We ran DFT (PBE) on rock-salt CTa and found that its length of lattice vector a is 4.475 Å. In experiments on CTa (Fm-3m), a = 4.455 Å. We ran r2SCAN-L on hexagonal B<sub>2</sub>Nb and found that its length of lattice vector a is 3.100 Å and its c-axis length is 3.340 Å. In experiments on B2Nb (P6/mmm), a = 3.112, c = 3.255 Å (polycrystal, X-ray diffraction). We ran DFT (r2SCAN) on zircon-type O<sub>4</sub>PTm and found that its length of lattice vector a is 6.802 Å. When it is measured, a = 6.829, c = 5.98 Å (diffraction). We ran optB88-vdW on P<sub>2</sub>Se<sub>5</sub> (P2<sub>1</sub>/c) and found that its length of lattice vector a is 6.989 Å, its b is 20.360 Å, its c-axis length is 5.742 Å and its angle β between lattice vectors a and c is 113.51 degrees.